According to G0W0 from r²SCAN, CdGeAs2N4 [P21] (start: r²SCAN) has a lowest direct r2SCAN+G0W0 bandgap of 3.34 eV and a G₀W₀/r²SCAN gap difference E_g(direct) − E_g(fundamental) of 0.00 eV.
According to G0W0 from r²SCAN, LaLi6Sb2As [R3m] (start: r²SCAN) has a lowest direct r2SCAN+G0W0 bandgap of 1.57 eV and a G₀W₀/r²SCAN gap difference E_g(direct) − E_g(fundamental) of 0.69 eV.
In the lab, LiYF4 (I41/a) shows a band gap of 10.0 eV (scheelite). At the G0W0 from r²SCAN level, lithium yttrium tetrafluoride [I41/a] shows a lowest direct r2SCAN+G0W0 bandgap of 12.62 eV and a G₀W₀/r²SCAN gap difference E_g(direct) − E_g(fundamental) of 0.03 eV.
At the G0W0 from r²SCAN level, zircon-type hafnium(IV) silicate (start: r²SCAN) shows a lowest direct r2SCAN+G0W0 bandgap of 8.60 eV and a G₀W₀/r²SCAN gap difference E_g(direct) − E_g(fundamental) of 0.37 eV.
According to G0W0 from r²SCAN, Zn5Te4Se [I-4] (start: r²SCAN) has a lowest direct r2SCAN+G0W0 bandgap of 2.42 eV and a G₀W₀/r²SCAN gap difference E_g(direct) − E_g(fundamental) of 0.00 eV.
As measured, BeAl2O4 (Pnma) has a band gap of 9.0 eV (single crystal, 300 K, estimate from VUV reflection and luminescence excitation spectra). At the G0W0 from r²SCAN level, olivine-type beryllium aluminium oxide (start: r²SCAN) shows a lowest direct r2SCAN+G0W0 bandgap of 10.03 eV and a G₀W₀/r²SCAN gap difference E_g(direct) − E_g(fundamental) of 0.00 eV.
At the G0W0 from r²SCAN level, AuTlS2 [P4/mbm] (start: r²SCAN) shows a lowest direct r2SCAN+G0W0 bandgap of 1.53 eV and a G₀W₀/r²SCAN gap difference E_g(direct) − E_g(fundamental) of 0.55 eV.
Experiment gives BP (F-43m) a smallest direct gap of 4.25 eV (film, photo- and electroreflectance). According to G0W0 from r²SCAN, wurtzite boron monophosphide (start: r²SCAN) has a lowest direct r2SCAN+G0W0 bandgap of 3.80 eV and a G₀W₀/r²SCAN gap difference E_g(direct) − E_g(fundamental) of 1.89 eV.
At the G0W0 from r²SCAN level, SnSO4 [Pnma] shows a lowest direct r2SCAN+G0W0 bandgap of 6.89 eV and a G₀W₀/r²SCAN gap difference E_g(direct) − E_g(fundamental) of 0.02 eV.
At the G0W0 from r²SCAN level, phosphoric anhydride [P321] shows a lowest direct r2SCAN+G0W0 bandgap of 8.21 eV and a G₀W₀/r²SCAN gap difference E_g(direct) − E_g(fundamental) of 0.03 eV.
According to G0W0 from r²SCAN, dysprosium oxysulfide [P-3m1] (remark: 4f levels left out) has a lowest direct r2SCAN+G0W0 bandgap of 4.93 eV and a G₀W₀/r²SCAN gap difference E_g(direct) − E_g(fundamental) of 0.10 eV.
At the G0W0 from r²SCAN level, Nb2SrO4 [Pmmn] (start: r²SCAN) shows a lowest direct r2SCAN+G0W0 bandgap of 2.20 eV and a G₀W₀/r²SCAN gap difference E_g(direct) − E_g(fundamental) of 0.35 eV.
According to G0W0 from r²SCAN, chalcopyrite BeGeP2 (start: r²SCAN) has a lowest direct r2SCAN+G0W0 bandgap of 2.09 eV and a G₀W₀/r²SCAN gap difference E_g(direct) − E_g(fundamental) of 0.29 eV.
Measurements on GaAs (F-43m) find a band gap of 1.42 eV (300 K, bulk). According to G0W0 from r²SCAN, zinc-blende gallium monoarsenide (start: r²SCAN) has a lowest direct r2SCAN+G0W0 bandgap of 1.47 eV and a G₀W₀/r²SCAN gap difference E_g(direct) − E_g(fundamental) of 0.00 eV.
According to G0W0 from r²SCAN, YTlTeSe [R3m] (start: r²SCAN) has a lowest direct r2SCAN+G0W0 bandgap of 2.81 eV and a G₀W₀/r²SCAN gap difference E_g(direct) − E_g(fundamental) of 0.95 eV.
According to G0W0 from r²SCAN, Na2HfGeO5 [Cmc21] (start: r²SCAN) has a lowest direct r2SCAN+G0W0 bandgap of 6.01 eV and a G₀W₀/r²SCAN gap difference E_g(direct) − E_g(fundamental) of 0.03 eV.
At the G0W0 from r²SCAN level, In4SeS4 [Cm] (start: r²SCAN) shows a lowest direct r2SCAN+G0W0 bandgap of 1.92 eV and a G₀W₀/r²SCAN gap difference E_g(direct) − E_g(fundamental) of 0.48 eV.
At the G0W0 from r²SCAN level, HgSb2O6 [P-31m] (start: r²SCAN) shows a lowest direct r2SCAN+G0W0 bandgap of 3.27 eV and a G₀W₀/r²SCAN gap difference E_g(direct) − E_g(fundamental) of 0.73 eV.
According to G0W0 from r²SCAN, MgSr2TeO6 [R-3] (start: r²SCAN) has a lowest direct r2SCAN+G0W0 bandgap of 5.66 eV and a G₀W₀/r²SCAN gap difference E_g(direct) − E_g(fundamental) of 0.03 eV.
According to G0W0 from r²SCAN, PdSiB2O6 [I-42d] (start: r²SCAN) has a lowest direct r2SCAN+G0W0 bandgap of 4.69 eV and a G₀W₀/r²SCAN gap difference E_g(direct) − E_g(fundamental) of 0.05 eV.
According to G0W0 from r²SCAN, MgC2N2 [P-43m] has a lowest direct r2SCAN+G0W0 bandgap of 11.32 eV and a G₀W₀/r²SCAN gap difference E_g(direct) − E_g(fundamental) of 0.13 eV.
Measurements on Bi2O3 (β, tetragonal, P-421c) find a band gap of 2.58 eV. At the G0W0 from r²SCAN level, bismuth sesquioxide [P4/nmm] (start: r²SCAN) shows a lowest direct r2SCAN+G0W0 bandgap of 1.53 eV and a G₀W₀/r²SCAN gap difference E_g(direct) − E_g(fundamental) of 0.51 eV.
According to G0W0 from r²SCAN, B4O3N2 [Cmcm] (start: r²SCAN) has a lowest direct r2SCAN+G0W0 bandgap of 7.86 eV and a G₀W₀/r²SCAN gap difference E_g(direct) − E_g(fundamental) of 0.07 eV.
According to G0W0 from r²SCAN, PtSbAs [P213] (start: r²SCAN) has a lowest direct r2SCAN+G0W0 bandgap of 0.78 eV and a G₀W₀/r²SCAN gap difference E_g(direct) − E_g(fundamental) of 0.36 eV.
According to G0W0 from r²SCAN, Zn2LiPSe [R3m] (start: r²SCAN) has a lowest direct r2SCAN+G0W0 bandgap of 2.38 eV and a G₀W₀/r²SCAN gap difference E_g(direct) − E_g(fundamental) of 0.00 eV.
At the G0W0 from r²SCAN level, Be2CaN2 [P4/mbm] (start: r²SCAN) shows a lowest direct r2SCAN+G0W0 bandgap of 3.18 eV and a G₀W₀/r²SCAN gap difference E_g(direct) − E_g(fundamental) of 0.05 eV.
According to G0W0 from r²SCAN, CaAlSnN3 [Pmc21] (start: r²SCAN) has a lowest direct r2SCAN+G0W0 bandgap of 2.96 eV and a G₀W₀/r²SCAN gap difference E_g(direct) − E_g(fundamental) of 0.00 eV.
Experiment gives BN (hexagonal (h-BN), P63/mmc) a smallest direct gap of 6.45 eV (film, doped, 300 K, photocurrent excitation spectroscopy). At the G0W0 from r²SCAN level, BN [R3m] (start: r²SCAN) shows a lowest direct r2SCAN+G0W0 bandgap of 10.22 eV and a G₀W₀/r²SCAN gap difference E_g(direct) − E_g(fundamental) of 2.27 eV.
At the G0W0 from r²SCAN level, aragonite CaCO3 [Pnma] (start: r²SCAN) shows a lowest direct r2SCAN+G0W0 bandgap of 8.01 eV and a G₀W₀/r²SCAN gap difference E_g(direct) − E_g(fundamental) of 0.00 eV.
When KVO3 (Pbcm) is measured, the band gap is 3.1 eV (powder, 295 K, diffuse reflectance). According to G0W0 from r²SCAN, potassium vanadium trioxide [Pbcm] has a lowest direct r2SCAN+G0W0 bandgap of 5.56 eV and a G₀W₀/r²SCAN gap difference E_g(direct) − E_g(fundamental) of 0.00 eV.
According to G0W0 from r²SCAN, LiAlGeSe4 [I-4] (start: r²SCAN) has a lowest direct r2SCAN+G0W0 bandgap of 3.72 eV and a G₀W₀/r²SCAN gap difference E_g(direct) − E_g(fundamental) of 0.34 eV.
In experiments on SrPbO3 (Pnma), the band gap is 1.76 eV (optical). According to G0W0 from r²SCAN, orthorhombic perovskite strontium metaplumbate (start: r²SCAN) has a lowest direct r2SCAN+G0W0 bandgap of 1.62 eV and a G₀W₀/r²SCAN gap difference E_g(direct) − E_g(fundamental) of 0.00 eV.